Sn3STe2 (space group #8) | r²SCAN | mass density 5.838 g/cm^3 | mean distance to the closest neighbouring atom 2.874 Å | unit-cell parameter a 7.914 Å | unit-cell edge length b 4.369 Å | c 10.59 Å | angle β between the conventional lattice vectors a and c 91.51 degrees
BiZrY (space group #139) | r²SCAN | mass density 8.108 g/cm^3 | mean distance to the closest neighbouring atom 3.117 Å | unit-cell parameter a 4.334 Å | c 16.97 Å | average nearest-neighbor distance at the 5-coordinate Y site 3.162 Å
Mg4GeS5 (space group #79) | GGA-PBEsol | mass density 3.069 g/cm^3 | mean distance to the closest neighbouring atom 2.582 Å | unit-cell parameter a 8.258 Å | c 5.239 Å | average nearest-neighbor distance at the 6-coordinate Mg site 2.607 Å
ZnSbS (space group #31) | r²SCAN | mass density 4.931 g/cm^3 | mean distance to the closest neighbouring atom 2.386 Å | unit-cell parameter a 3.441 Å | c 5.744 Å | average nearest-neighbor distance at the 6-coordinate Zn site 2.759 Å
ZrTi2WC4 (space group #160) | r²SCAN | mass density 8.004 g/cm^3 | mean distance to the closest neighbouring atom 2.197 Å | unit-cell parameter a 3.130 Å | c 30.72 Å | average nearest-neighbor distance at the 6-coordinate Zr site 2.296 Å
CuPtMg2 (space group #225) | r²SCAN | mass density 8.325 g/cm^3 | mean distance to the closest neighbouring atom 2.710 Å | unit-cell parameter a 6.259 Å | average nearest-neighbor distance at the 12-coordinate Cu site 2.850 Å
Co8MoCr (space group #83) | r²SCAN (remark: doubtful) | mass density 8.962 g/cm^3 | mean distance to the closest neighbouring atom 2.475 Å | unit-cell parameter a 5.732 Å | c 3.493 Å | average nearest-neighbor distance at the 12-coordinate Co site 2.531 Å
PdV2 (space group #69) | r²SCAN | mass density 8.389 g/cm^3 | mean distance to the closest neighbouring atom 2.570 Å | unit-cell parameter a 3.284 Å | unit-cell edge length b 4.122 Å | c 12.18 Å | shortest interatomic distance involving Pd 2.635 Å
Mn4CdSe4Te (space group #8) | GGA-PBEsol (remark: not the ground state) | mass density 4.884 g/cm^3 | mean distance to the closest neighbouring atom 2.541 Å | unit-cell parameter a 13.96 Å | unit-cell edge length b 4.214 Å | c 10.31 Å | angle β between the conventional lattice vectors a and c 119.6 degrees
IrRu2MnV2 (space group #139) | GGA-PBEsol (remark: not the ground state) | mass density 11.47 g/cm^3 | mean distance to the closest neighbouring atom 2.564 Å | unit-cell parameter a 4.242 Å | c 17.74 Å | average distance between Ru and its 14 nearest neighbours 2.756 Å | average distance between Ir and its 14 nearest neighbours 2.760 Å
spinel V2MgO4 (space group #227), +3% isotropic strain within the (001) plane | r²SCAN (remark: not the ground state) | mass density 4.269 g/cm^3 | mean distance to the closest neighbouring atom 1.979 Å | d_min(Mg–first shell) 1.971 Å | largest Mg–ligand distance in the first coordination shell 1.971 Å | strain component in the direction normal to (001) -5.565 %; vs observed: unstrained V2MgO4 (magnesiocoulsonite, spinel, Fd-3m): density = 4.31 g/cm³ (natural mineral)
La2ZnCu (space group Amm2) | GGA-PBEsol | mass density 6.940 g/cm^3 | mean distance to the closest neighbouring atom 2.857 Å | unit-cell parameter a 4.465 Å | unit-cell edge length b 3.758 Å | c 11.60 Å | average nearest-neighbor distance at the 9-coordinate Zn site 3.018 Å
AgPd2Mg (space group #123) | r²SCAN | mass density 9.068 g/cm^3 | mean distance to the closest neighbouring atom 2.712 Å | unit-cell parameter a 3.098 Å | c 6.582 Å | average nearest-neighbor distance at the 12-coordinate Ag site 2.900 Å
Zn2SrBa2 (space group #164) | r²SCAN | mass density 4.285 g/cm^3 | mean distance to the closest neighbouring atom 3.305 Å | unit-cell parameter a 5.592 Å | c 7.055 Å | average nearest-neighbor distance at the 11-coordinate Zn site 3.542 Å
NiRuV (space group #187) | r²SCAN | mass density 9.398 g/cm^3 | mean distance to the closest neighbouring atom 2.429 Å | unit-cell parameter a 4.152 Å | c 2.494 Å | average nearest-neighbor distance at the 14-coordinate Ru site 2.672 Å
Sc3YAs3S (space group #38) | r²SCAN | mass density 4.788 g/cm^3 | mean distance to the closest neighbouring atom 2.718 Å | unit-cell parameter a 3.886 Å | unit-cell edge length b 11.04 Å | c 7.768 Å | average distance between Sc and its 6 nearest neighbours 2.734 Å
FeCu2In4 (space group I4/mmm) | r²SCAN (remark: not the ground state) | mass density 8.311 g/cm^3 | mean distance to the closest neighbouring atom 2.727 Å | unit-cell parameter a 4.494 Å | c 12.71 Å | average nearest-neighbor distance at the 11-coordinate In site 2.941 Å
MgHgBeSe3 (space group #44) | HSE | mass density 5.457 g/cm^3 | mean distance to the closest neighbouring atom 2.442 Å | unit-cell parameter a 3.997 Å | unit-cell edge length b 4.023 Å | c 17.82 Å | average nearest-neighbor distance at the 4-coordinate Mg site 2.551 Å
Zn2AuMg (space group #139) | r²SCAN | mass density 9.329 g/cm^3 | mean distance to the closest neighbouring atom 2.792 Å | unit-cell parameter a 4.021 Å | c 7.751 Å | average nearest-neighbor distance at the 12-coordinate Au site 2.809 Å
Mo4RuAlN2 (space group P-6m2) | r²SCAN | mass density 8.932 g/cm^3 | mean distance to the closest neighbouring atom 2.304 Å | unit-cell parameter a 2.816 Å | c 14.62 Å | average nearest-neighbor distance at the 3-coordinate Mo site 2.158 Å
CaSe2 (space group #12) | GGA-PBEsol | mass density 3.820 g/cm^3 | mean distance to the closest neighbouring atom 2.596 Å | unit-cell parameter a 6.988 Å | unit-cell edge length b 5.056 Å | c 5.290 Å | angle β between the conventional lattice vectors a and c 112.9 degrees
Ti2CdC (space group #160) | r²SCAN | mass density 6.111 g/cm^3 | mean distance to the closest neighbouring atom 2.346 Å | unit-cell parameter a 3.086 Å | c 21.76 Å | average nearest-neighbor distance at the 12-coordinate Cd site 3.079 Å
Zr4Ta3TiGe4 (space group I-42m) | r²SCAN | mass density 9.321 g/cm^3 | mean distance to the closest neighbouring atom 2.755 Å | unit-cell parameter a 5.434 Å | c 15.04 Å | average nearest-neighbor distance at the 8-coordinate Ta site 2.733 Å
Be2MgP2 (space group #164) | r²SCAN | mass density 2.430 g/cm^3 | mean distance to the closest neighbouring atom 2.300 Å | unit-cell parameter a 3.644 Å | c 6.196 Å | average nearest-neighbor distance at the 4-coordinate P site 2.211 Å; vs observed: a = 3.65, c = 6.222 Å (Guinier X-ray powder diffraction)